Computed values

Within DFT-r2SCAN, MnFe5GeGa (Amm2, orthorhombic) is found to have a density of states within about 0.4 eV of the Fermi energy of 0.593 states/eV per atom, a spin polarisation of the electronic states near the Fermi level of -30.53 % and a maximum site-projected spin moment of 2.812 μ_B.
Within DFT-r2SCAN, a neutral Ti monovacancy (V_Ti) (site 1 of 2) in Ti2Co2Cu2GaAl (P-4m2, tetragonal) (periodic cell with 32 atoms) is found to have a density of states within about 0.4 eV of the Fermi energy of 0.715 states/eV per atom.
Within DFT-PBEsol, InAu2SbBi2(11-20) (R3m, rhombohedral) (7.1 Å thick) is found to have a mean nearest-neighbor separation of 2.833 Å, a slab thickness between the outermost nuclei of 4.943 Å and a shortest interatomic contact of 2.723 Å.
La2YNi(110) (P4mm, tetragonal) (4.9 Å thick) was studied in DFT-HSE06, where its computed band-gap energy equals 0.00 eV.
Within HSEsol, Ca3Ni2Ga3(010) (C2/m, monoclinic) (4.1 Å thick) is found to have a computed band-gap energy of 0.00 eV.
Within EV93, La4AsTe7 (P-4m2, tetragonal) (remark: doubtful) is found to have a density of states within about 0.4 eV of the Fermi energy of 0.213 states/eV per atom.
Within MACE-MPA-0 (machine-learned potential), Pb4SnSe5(100) (C2/m, monoclinic) (12.4 Å thick) is found to have an E_surf of 0.28 J/m^2.
Within DFT-r2SCAN, a substitutional Cd impurity at the Al site (Cd_Al) (site 2 of 5) in NbWAl10 (P312, trigonal) (1 out of 40) is found to have a unit-cell parameter a of 4.942 Å, a unit cell dimension c of 8.885 Å, a doped-site bond distance d_avg, averaged over the 12 nearest neighbours of 2.864 Å and a change in average atomic volume of 1.098 %.
Within DFT-r2SCAN, Ti6AlSn (P-3m1) is found to have a ΔHf of -0.32 eV/atom.
Within TASK, the (11-20) surface of TlCrVI6 (P312) (7.1 Å film) is found to have a maximum site-projected spin moment of 3.862 μ_B.
BaZnTiSe4 (P4/nbm, tetragonal) was studied in DFT-PBEsol, where its wavenumber of the lowest-lying optical phonon at the Brillouin zone centre (negative if imaginary) equals 21.12 cm^-1.
A substitutional Ga impurity at the Al site (Ga_Al) in D019 YAl3 (1 out of 18) was studied in DFT-r2SCAN, where its unit-cell parameter a equals 6.298 Å, its unit cell dimension c equals 4.558 Å, its doped-site bond distance d_avg, averaged over the 12 nearest neighbours equals 3.014 Å and its change in average atomic volume equals -0.172 %.
A substitutional Ti impurity at the Zr site (Ti_Zr) in Zr2PtSi2 (C2/m, monoclinic) (1 out of 14) was studied in HISS, where its density of states within about 0.4 eV of the Fermi energy equals 0.401 states/eV per atom.
MnPt6Ni5 (P2/m) was studied in DFT-PBEsol, where its bulk modulus K equals 228 GPa.
In experiments on bulk Cu2CdSiS4 (Pmn21), the optical gap is 2.52 eV (at an unstated temperature, by diffuse reflectance spectroscopy). Cu2CdSiS4(100) (I-42m, tetragonal) (5.4 Å thick) was studied in HISS, where its computed smallest direct gap equals 2.342 eV.
Measurements on undoped InGaZnO4 (R-3m) find a band gap of 3.27 eV (powder, optical gap). Within DFT-PBEsol, As substituting for Ga in InGaZnO4 (R3m) (1 in 4) is found to have a computed largest eigenvalue gap in the neighborhood of the Fermi level of 0.762 eV and a computed ε(lowest unoccupied) − ε(highest occupied) of 0.762 eV.
Within HSE06+D3, a sheet of ZrSnS4 (C2/c, monoclinic) (layer number N = 1) is found to have a cleavage energy of 0.22 J/m^2.
ScAu2Si(001) (Cmcm, orthorhombic) (3.5 Å thick) was studied in DFT-PBEsol, where its work function φ equals 4.66 eV.
A15 Mo3Si was studied in HSE12, where its density of states within about 0.4 eV of the Fermi energy equals 0.353 states/eV per atom.
A sheet of Ga6Te4SeS was studied in DFT (LDA) (remark: doubtful), where its electron affinity equals 3.97 eV.
Within PET-OMat-S (machine-learned potential), CrCo5Al4 (P4/mmm, tetragonal) is found to have a ΔHf of -0.45 eV/atom.
Within DFT-PBEsol, Mg5NiZn4 (P4/mmm) is found to have a computed band-gap energy of 0.00 eV.
In the lab, HCrO2 (phase not stated) shows an optical gap of 3.0 eV (n-type inner layer of passive film on Cr, pH 8.5 buffer, photocurrent spectroscopy). A neutral O self-interstitial (O_i) in HCrO2 (Cc, monoclinic) (periodic cell with 32 atoms) was studied in DFT-HSE06, where its computed largest eigenvalue gap in the neighborhood of the Fermi level equals 4.048 eV, its computed ε(lowest unoccupied) − ε(highest occupied) equals 4.048 eV, its total spin magnetic moment of the cell equals 0.000 μ_B and its maximum site-projected spin moment equals 2.600 μ_B.
Within PET-OMat-S (machine-learned potential), TiNb5Ni9 (Cm, monoclinic) is found to have a modulus of rigidity (Hill average) of 46.92 GPa, an E_VRH of 129.7 GPa, a maximum phonon frequency at Γ (simulation cell) of 250.9 cm^-1, an excess enthalpy over a mechanical mixture of C2/m Ti2Ni3 and C2/m Nb2Ni3 of 2.276 meV/atom, a Voigt-Reuss-Hill Poisson ratio ν_VRH of 0.382 and a longitudinal sound velocity vl (polycrystalline) of 5.380 km/s.